Crystal  Space group  Case  Method  Remark  Result  expt.
orthorhombic Zn₃SeTe₂  #44  -  PET-OMAD-S+D3(BJ) (machine-learned potential)  -  enthalpy of formation -0.4 eV/atom  -
cubic MgZnSi  #216  -  HISS  doubtful  mixing energy relative to Mg₂Si and Zn₂Si in the Fm3̄m structure -11.82 meV/atom  -
tetragonal zinc aluminum selenide (ZnAl₂Se₄)  #111  uniaxially strained by -0.75% along [110]  PBEsol+U  without LO-TO splitting  ω_max(Γ) 406 cm⁻¹  -
tetragonal YRhAu₂  #139  -  MACE-MPA-0 (machine-learned potential)  -  lowest ω_opt(Γ) (< 0 if imaginary) 76.84 cm⁻¹  -
cubic FeCoAl₂  #225  pressure: 10 GPa  HSE06  -  DOS within ~0.2 eV of EF 0.243 states/eV per atom; average Fermi velocity 8.009 10⁵ m/s  -
SnZnSe2  R3m  at 1 GPa  r2SCAN+D3(BJ)  -  mean atomic volume 26 A^3/atom  -
delafossite CuGaO2  R-3m  +1% biaxial strain in the (10-10) plane  GW (G₀W₀@PBEsol)  -  theoretical direct band gap 2.954 eV  unstrained CuGaO2 (Pna21): band gap 1.47 eV (powder, diffuse reflectance absorption edge)
tetragonal DyCoSi  #129  -  r2SCAN  -  mean atomic volume 17 A^3/atom  DyCoSi (Pnma): volume 16.86 Å³/atom (diffraction)
hexagonal Nb₆RuAlC₄  #187  -  LAK  -  DOS within ~0.4 eV of EF 0.432 states/eV per atom  -
rhombohedral Sc₂InAlN₄  #160  -  AM05  -  theoretical band-gap energy 0.9 eV  -
cubic gallium vanadate (GaVO₄)  #227  -  AK13  -  me* 4.29 m₀  -
cubic Cs₂KRhCl₆  #225  -  PBEsol  -  lowest ω_opt(Γ) (< 0 if imaginary) 21.72 cm⁻¹; mean high-frequency relative permittivity 3.213; mean long-wavelength refractive index 1.792; birefringence (ne − no) 0.000  -
rhombohedral LuInB₂O₆  #148  -  PBEsol  -  mean long-wavelength refractive index 1.900; birefringence (ne − no) -0.111  -
AgTaCl6  R-3  at 0.5 GPa  LAK  -  mean atomic volume 25 A^3/atom  -
trigonal MgH₂CdO₂Cl₂  #156  -  evGW0@r2SCAN  -  theoretical band-gap energy 5.6 eV  -
orthorhombic BaSrLa₂Pt₈  #71  -  BEEF-vdW  -  mean atomic volume 25 A^3/atom  -
cubic lanthanum ferrite  -  -  PBEsol  doubtful  highest zone-center phonon frequency of the computed cell 632.0 cm⁻¹  -
rocksalt strontium oxide  -  biaxially strained by +2.4% in the (110) plane, cell otherwise fixed  MS2  -  theoretical direct band gap 3.695 eV  unstrained SrO (NaCl structure, Fm-3m): smallest direct gap 5.79 eV (2 K, at X)
rhombohedral MgLa₂ZrO₆  #148  -  PBEsol  -  lowest ω_opt(Γ) (< 0 if imaginary) -56.46 cm⁻¹; mean high-frequency relative permittivity 4.854; mean long-wavelength refractive index 2.203; birefringence (ne − no) -0.120  -
orthorhombic MgCdSTe  #25  (001) in-plane biaxial strain of -3%  HSE06  -  theoretical direct band gap 1.826 eV  -
Sr3CaNi4C4  I-42m  -  v2-sregTM  -  DOS within ~0.4 eV of EF 0.449 states/eV per atom  -
tetragonal SiGe₉  #119  -  HSE06  -  mean atomic volume 23 A^3/atom  -
tetragonal HfNiAg  #107  -  PBEsol  -  elastic stiffness constant C13 114.8 GPa; elastic stiffness constant C33 216.2 GPa; elastic stiffness constant C44 65.95 GPa; direction-averaged Drude plasma frequency 4.252 eV; intraband plasma energy for polarisation parallel to the basal plane 4.564 eV; c-axis Drude plasma frequency 3.546 eV  -
hexagonal Ni₂GaSb  #187  -  PBEsol  without LO-TO splitting  ω_max(Γ) 295 cm⁻¹  -